Task: estimate the r2SCAN+D3(BJ) result for NbCdI4 (C2/m, #12) (remark: doubtful: the cells may be in different spin or electronic states, so their differences needn't come from the stated change).
Answer: ΔEf -0.65 eV per atom

Task: estimate the hybrid DFT (HSE06) result for FeRhAl2 (P4/mmm, #123) (on the lattice of FeCoAl2).
Answer: near-Fermi-level density of states (DOS, window half-width ≈ 0.2 eV) 0.253 states/eV per atom, spin polarization ratio near the Fermi energy -28.05 % and maximum site-projected spin moment 0.232 μB

Q: What does hybrid DFT (HSE06) give for SrTaSbO6 (P312, #149)?
A: The density ρ is 6.144 g cm⁻³, the mean nearest-neighbor separation is 2.052 Å, the unit cell dimension a is 5.324 Å, the unit-cell parameter c is 5.355 Å and the average distance from the Sb site to its 6 nearest neighbors is 1.986 Å.

Q: What does DSH give for alpha-PbO2-type SnO2 (Pbcn, #60) (-4.5% biaxial strain in the (100) plane)?
A: The theoretical minimum direct band gap is 4.293 eV and the median photon energy of the optical transitions is 12.49 eV.
Measurements on SnO2 (Pbcn) find a band gap of 3.74 eV (film, optical transmission).

Task: estimate the PET-OMAD-S (machine-learned potential) result for Zr4WN4 (I4/m, #87).
Answer: ΔEf -1.58 eV per atom

Q: What does r2SCAN-L give for Sr5CaCd4 (P4/mmm, #123)?
A: The theoretical bandgap is 0.00 eV.

Task: estimate the DFT (r2SCAN) result for Mn2Pd3Ni3 (Pmmm, #47).
Answer: total magnetic moment per atom 1.37 μ_B/atom

Q: What does DFT (r2SCAN) give for MnCoSn (Cmcm, #63)?
A: The density ρ is 8.555 g cm⁻³, the mean nearest-neighbor separation is 2.592 Å, the unit cell dimension a is 4.362 Å, the lattice parameter b is 7.540 Å, the unit-cell parameter c is 5.490 Å and the average distance from the Co site to its 10 nearest neighbors is 2.736 Å.
As measured, MnCoSn (Ni2In type, P63/mmc) has a density of 9.17 g/cm³ (295 K, X-ray density, X-ray powder diffraction).